Simulation summary

compound; space group; observed; method; remark; result
ScHfZn₂; No. 123; -; PBEsol; -; "elastic constant C13 89.54 GPa; elastic constant C33 129.1 GPa; elastic constant C44 79.93 GPa; isotropic Poisson ratio (VRH) 0.302; longitudinal wave speed cL in a polycrystal 4.445 km/s; polycrystalline transverse sound velocity 2.366 km/s"
Ga₄Al₂P₃As₃; No. 115; -; PBEsol; -; "elastic constant C13 56.33 GPa; elastic constant C33 120.1 GPa; elastic constant C44 58.17 GPa; isotropic Poisson ratio (VRH) 0.253; empirical-model Hv 6.928 GPa"
Ba3ScTi2O9; P-3m1; -; PBEsol; -; "elastic constant C13 93.86 GPa; elastic constant C33 274.5 GPa; elastic constant C44 90.95 GPa; max. atomic spin moment ms 0.083 μB; isotropic Poisson ratio (VRH) 0.255; longitudinal wave speed cL in a polycrystal 6.854 km/s"
HgIn4P4S; R3m; -; PBEsol; -; "elastic constant C13 39.65 GPa; elastic constant C33 120.8 GPa; elastic constant C44 25.33 GPa; isotropic Poisson ratio (VRH) 0.306; longitudinal wave speed cL in a polycrystal 4.412 km/s; polycrystalline transverse sound velocity 2.332 km/s"
RhPdZnGa; P4mm; -; PBEsol; -; "elastic constant C13 165.0 GPa; elastic constant C33 228.2 GPa; elastic constant C44 88.06 GPa; isotropic Poisson ratio (VRH) 0.370"
CoPtNi₃; No. 107; -; PBEsol; -; "elastic constant C13 198.4 GPa; elastic constant C33 290.9 GPa; elastic constant C44 143.5 GPa; max. atomic spin moment ms 1.789 μB; isotropic Poisson ratio (VRH) 0.311; longitudinal wave speed cL in a polycrystal 5.514 km/s"
NbAu₂Ag; No. 123; -; PBEsol; -; "elastic constant C13 148.5 GPa; elastic constant C33 212.2 GPa; elastic constant C44 76.09 GPa; isotropic Poisson ratio (VRH) 0.363; longitudinal wave speed cL in a polycrystal 4.005 km/s; polycrystalline transverse sound velocity 1.858 km/s"
magnesium germanium nitride (MgGeN₂); No. 122; -; PBEsol; -; "elastic constant C13 135.5 GPa; elastic constant C33 176.1 GPa; elastic constant C44 134.7 GPa; isotropic Poisson ratio (VRH) 0.283; longitudinal wave speed cL in a polycrystal 7.691 km/s; polycrystalline transverse sound velocity 4.230 km/s"
Ni3Co; P63/mmc; Ni3Co (alloy, Fm-3m): ordered moment 1.9 μB (for Co, neutron diffuse scattering); PBEsol; -; "elastic constant C13 138.9 GPa; elastic constant C33 418.1 GPa; elastic constant C44 66.65 GPa; max. atomic spin moment ms 1.757 μB; isotropic Poisson ratio (VRH) 0.326; longitudinal wave speed cL in a polycrystal 6.167 km/s"
In₃Ga₂AlN₆; No. 146; -; PBEsol; -; "elastic constant C13 94.69 GPa; elastic constant C33 316.1 GPa; elastic constant C44 60.56 GPa; isotropic Poisson ratio (VRH) 0.300; empirical-model Hv 10.94 GPa"
Fe₅Al₄Si; No. 123; -; PBEsol; -; "elastic constant C13 144.7 GPa; elastic constant C33 305.8 GPa; elastic constant C44 154.4 GPa; max. atomic spin moment ms 0.765 μB; isotropic Poisson ratio (VRH) 0.253; longitudinal wave speed cL in a polycrystal 7.667 km/s"
VCo₄Ga₃; No. 139; -; PBEsol; -; "elastic constant C13 175.8 GPa; elastic constant C33 274.4 GPa; elastic constant C44 122.2 GPa; max. atomic spin moment ms 0.593 μB; isotropic Poisson ratio (VRH) 0.322; longitudinal wave speed cL in a polycrystal 6.003 km/s"
FeCo3Ni12; P4/mmm; -; PBEsol; -; "elastic constant C13 185.5 GPa; elastic constant C33 320.9 GPa; elastic constant C44 155.8 GPa; max. atomic spin moment ms 2.822 μB; isotropic Poisson ratio (VRH) 0.291"
LiTlZnSe₂; No. 156; -; LDA; -; "elastic constant C13 29.39 GPa; elastic constant C33 65.97 GPa; elastic constant C44 26.06 GPa; isotropic Poisson ratio (VRH) 0.293"
ScBi₃S₆; No. 148; -; r2SCAN; -; "elastic constant C13 46.75 GPa; elastic constant C33 69.87 GPa; elastic constant C44 19.88 GPa; isotropic Poisson ratio (VRH) 0.348"
Mn₅ZnGa₂; No. 139; -; PBEsol; doubtful; "elastic constant C13 120.1 GPa; elastic constant C33 203.8 GPa; elastic constant C44 117.7 GPa; max. atomic spin moment ms 2.736 μB; isotropic Poisson ratio (VRH) 0.265; longitudinal wave speed cL in a polycrystal 5.681 km/s"